Simulation summary

Q: What does r2SCAN give for orthorhombic VKO3 [#57]?
A: The volume is 16 Å³ per atom.
Experimentally, VKO3 (Pbcm) has a volume of 15.87 Å³/atom (diffraction).

Task: estimate the r2SCAN+rVV10 result for trigonal Hg3SbF6 [#164].
Answer: volume 19 Å³ per atom